When Au (P6_3/mmc) is calculated with r2SCAN+rVV10, at 300 K with vibrations, the volume at 300 K with vibrations by r2SCAN is 19.25 Å³ per atom. Experiment gives Au (Fm-3m) a volume of 16.96 Å³/atom (diffraction).
When Ba24Zr3RuO31S (P4mm) is calculated with r2SCAN, at 300 K with vibrations, the volume at 300 K with vibrations by r2SCAN is 21.22 Å³ per atom.
When alpha-ZrSi is calculated with r2SCAN, at 300 K with vibrations, the volume at 300 K with vibrations by r2SCAN is 17.82 Å³ per atom. Experimentally, ZrSi (Pnma) has a volume of 17.41 Å³/atom (diffraction).
When CaSc2O4 (Fd-3m) is calculated with r2SCAN, at 300 K with vibrations, the volume at 300 K with vibrations by r2SCAN is 13.46 Å³ per atom. Measurements on CaSc2O4 (Pnma) find a volume of 12.20 Å³/atom (diffraction).
When BaCa7W8O32 (P-4) is calculated with r2SCAN, at 300 K with vibrations, the volume at 300 K with vibrations by r2SCAN is 13.66 Å³ per atom.
When CaGe2O5 (C2/c) is calculated with r2SCAN, at 300 K with vibrations, the volume at 300 K with vibrations by r2SCAN is 11.10 Å³ per atom. In the lab, CaGe2O5 (P1) shows a volume of 11.28 Å³/atom (diffraction).